With RPBE, we obtain for Cs1 Dy1 Te3 Zn1 (Cmcm) an E$_{form}$ of -1.12 eV per atom.

With optB86b-vdW, we obtain for C2 Ni1 Y1 (Amm2) an E$_{form}$ of -0.43 eV per atom.

In the lab, I4 Te1 (phase not stated) shows a formation enthalpy of -42.16 kJ/mol (298.15 K, e.m.f.). Calculations on I4 Te1 (I4$_{1}$/amd) with optB86b-vdW yield an E$_{form}$ of -0.10 eV per atom.

With LAK, we obtain for HfRh3 (Pm-3m) an E$_{form}$ of -0.75 eV per atom.

When AgInTe2 (I-42d) is measured, the formation enthalpy is -115.1 kJ/mol (powder, 298 K, solid-state EMF at 420-489 K). With revPBE, we obtain for AgInTe2 (I-42d) an E$_{form}$ of -0.32 eV per atom.

Experiment gives ZnFe2O4 (Fd-3m) a formation enthalpy of -1171.9 kJ/mol (franklinite, 298 K). With PBE+U, we obtain for spinel ZnFe$_{2}$O$_{4}$ (Fd$\bar{3}$m) an E$_{form}$ of -1.66 eV per atom.

When SnSe (Pnma) is measured, the formation enthalpy is -88.7 kJ/mol (298.15 K). With PET-OMATPES (a learned potential that was trained on r2SCAN), at its own relaxed structure and not DFT's, we obtain for α-SnSe (Pnma) an E$_{form}$ of -0.45 eV per atom.

With BEEF-vdW, we obtain for As2 Li1 Sn2 (R$\bar{3}$m) an E$_{form}$ of -0.24 eV per atom.

Measurements on MoI2 (Cmce) find a formation enthalpy of -105 kJ/mol, or -0.363 eV/atom. Calculations on MoI2 (Cmce) with r2SCAN yield an E$_{form}$ of -0.47 eV per atom.

With revPBE+D3, we obtain for S11 Ta2 Tl4 (P$\bar{1}$) (remark: D3 may have made this false; it relaxed far from the starting structure) an E$_{form}$ of -0.61 eV per atom.

With HSE06, corrected for spin-orbit coupling, we obtain for O1 Te1 Th1 (P4/nmm) (remark: it relaxed far from the starting structure) an E$_{form}$ of -2.81 eV per atom.

When K2 O4 S1 (Pnma) is measured, the formation enthalpy is -1438 kJ/mol (orthorhombic). With BLYP, we obtain for K2 O4 S1 (Pnma) an E$_{form}$ of -1.83 eV per atom.